DFT results

[r²SCAN+D3(BJ)] C28H20N2O2S2 (space group P21/c): calculated smallest direct gap = 1.451 eV
[HSE06 hybrid DFT] Rb4HfSe4 (space group I-42m), +2.25% biaxial strain in the (001) plane: calculated smallest direct gap = 3.010 eV, energy relative to the unstrained structure = 3.533 meV per atom, mean in-plane normal stress in the tension-positive convention = 0.492 GPa
[HSE06 hybrid DFT] BiNbO4 (space group Cmc21), -1.5% biaxial strain in the (001) plane: calculated smallest direct gap = 4.034 eV, energy relative to the unstrained structure = 5.205 meV per atom, mean in-plane normal stress in the tension-positive convention = -3.744 GPa [experimental value: unstrained BiNbO4 (P-1): band gap 3.36 eV (powder, diffuse reflectance)]
[DFT (PBEsol)] chalcopyrite zinc silicon phosphide: calculated smallest direct gap = 1.161 eV [experimental value: smallest direct gap 2.96 eV (298 K)]
[HSE06@PBE] InGa3Al2N6 (space group R3), -3% biaxial strain in the (11-20) plane: calculated smallest direct gap = 3.394 eV
[HSEsol] γ-selenium dioxide, ε_biax = -3% in the (001) plane: calculated smallest direct gap = 5.379 eV
[HSE06+D3] Sn₄GeS₄Se₆ (space group P3m1, no. 156): calculated smallest direct gap = 1.131 eV
[GW (G0W0@HSE06)] SrInAgSSe₂ (space group Cmcm, no. 63): calculated smallest direct gap = 1.411 eV
[SCAN0] Ba₂H₃Br (space group P-3m1, no. 164): calculated smallest direct gap = 4.357 eV
[HISS] KNbO3 (space group Pm-3m), -1% uniaxial strain along [001]: calculated smallest direct gap = 4.318 eV, median optical transition energy E_med = 7.654 eV
[rev-vdW-DF2] Bi₄SSeTe₄ (space group R3m, no. 160), uniaxially strained by -1% along [11-20]: calculated smallest direct gap = 0.159 eV
[HSE06 hybrid DFT] PbLa2O4 (space group Fd-3m), on the lattice of BaLa2O4: calculated smallest direct gap = 4.116 eV